Q: What does PBEsol give for rhombohedral Y2In2AlN5 in R-3m, no. 166 (biaxially strained by +3% in the (0001) plane)?
A: The volume is 13 Å³/atom.

Task: estimate the PBEsol result for tetragonal Na2MnF4 in I4/mmm, no. 139.
Answer: volume 14 Å³/atom

Q: What does PET-MAD-S 1.6 (machine-learned potential) give for trigonal In2AlN3 in P3m1, no. 156?
A: The volume is 14 Å³/atom.

Task: estimate the PBEsol result for trigonal Zn2SSe in P3m1, no. 156 (biaxially strained by +2% in the (11-20) plane).
Answer: volume 21 Å³/atom

Q: What does r²SCAN give for orthorhombic NbSi3C2Ge2 in Amm2, no. 38?
A: The volume is 16 Å³/atom.

Q: What does PW91 give for TaPF in Cmmm?
A: The volume is 17 Å³/atom.

Q: What does PBEsol give for beta-Sn in I41/amd, no. 141?
A: The volume is 27 Å³/atom.
Experimentally, Sn (I41/amd) has a volume of 27.05 Å³/atom (diffraction).

Task: estimate the rev-vdW-DF2 result for monoclinic AlBP2 in C2/m, no. 12.
Answer: volume 15 Å³/atom